Computed values

Q: What does r2SCAN give for TlAg2S2 [I4/mmm]?
A: The mean atomic volume is 22.6 Å³/atom.

Task: estimate the r2SCAN result for Ca1 Cu2 Se4 Sn1 [No. 23].
Answer: mean atomic volume 24.7 Å³/atom

Q: What does r2SCAN give for C2 Na2 O6 Zn1 [No. 148]?
A: The mean atomic volume is 10.4 Å³/atom.

Task: estimate the r2SCAN result for B1 Br1 S3 Tl4 [No. 8].
Answer: mean atomic volume 28.8 Å³/atom

Task: estimate the PBEsol result for SrZrSe2 [P4/mmm].
Answer: mean atomic volume 23.6 Å³/atom

Task: estimate the r2SCAN result for As1 H1 La1 Ni1 [No. 156].
Answer: mean atomic volume 15.9 Å³/atom

Q: What does r2SCAN give for Al1 P2 [No. 205]?
A: The mean atomic volume is 17.6 Å³/atom.

Task: estimate the PBEsol result for HfVNiRh5 [P4/mmm].
Answer: mean atomic volume 13.6 Å³/atom

Task: estimate the r2SCAN result for Co1 H1 O2 [No. 160].
Answer: mean atomic volume 7.7 Å³/atom
As measured, Co1 H1 O2 (P63/mmc) has a volume of 7.77 Å³/atom (diffraction).

Q: What does r2SCAN give for Ca3 La2 Te3 Zn4 [No. 164]?
A: The mean atomic volume is 27.8 Å³/atom.

Q: What does r2SCAN give for Ba2 Cl1 N1 [No. 166]?
A: The mean atomic volume is 27.8 Å³/atom.

Task: estimate the r2SCAN result for Cl2 La1 O2 Sb1 [No. 6].
Answer: mean atomic volume 19.1 Å³/atom